DFT results

ordered MgGe0.5Si0.5N2 (Pc), uniaxial [100] strain of +2% by DFT (LDA) => maximum first-shell bond length around silicon 1.766 angstrom, mean transverse strain ε_trans -0.416 %
LaSbRu2O6 (R3) by DFT (PBE) => DOS near EF (about ±0.2 eV) 0.687 states/eV per atom
KCaCO3F (P-6m2), +1% biaxial strain in the (0001) plane by DFT (PBE) => strain energy 0.704 meV atom⁻¹, mean in-plane stress (negative in compression) 1.054 GPa
PbTe3S (Cm) by rev-vdW-DF2 (remark: doubtful) => DOS near EF (about ±0.2 eV) 0.234 states/eV per atom
SnO2 (Fd-3m) by DFT (PBEsol) => cell volume per atom 29 A^3/atom [observed: SnO2 (P42/mnm): volume 11.92 Å³/atom (diffraction)]
Ti3PdSi4 (Pm) by DFT (r2SCAN) => cell parameter a 4.940 angstrom, unit-cell edge length b 3.669 angstrom, cell length c 6.548 angstrom, density 5.070 g/cm^3, avg. NN distance rNN 2.464 angstrom, angle β between the conventional lattice vectors a and c 90.10 deg
KNaFeF4 (I4mm), uniaxial [001] strain of -2% by SevenNet-l3i5+D3(BJ) (machine-learned potential) => strain energy 1.459 meV atom⁻¹, uniaxial stress (+ tensile, − compressive) -1.570 GPa
VSe2, atomically thin sheet, uniaxial strain of +0.5% parallel to the shortest primitive vector by DFT (PBE) (remark: not the ground state; doubtful) => DOS near EF (about ±0.2 eV) 0.480 states/eV per atom, spin polarization near EF -13.89 %, largest local spin magnetic moment μ_spin 0.758 Bohr magnetons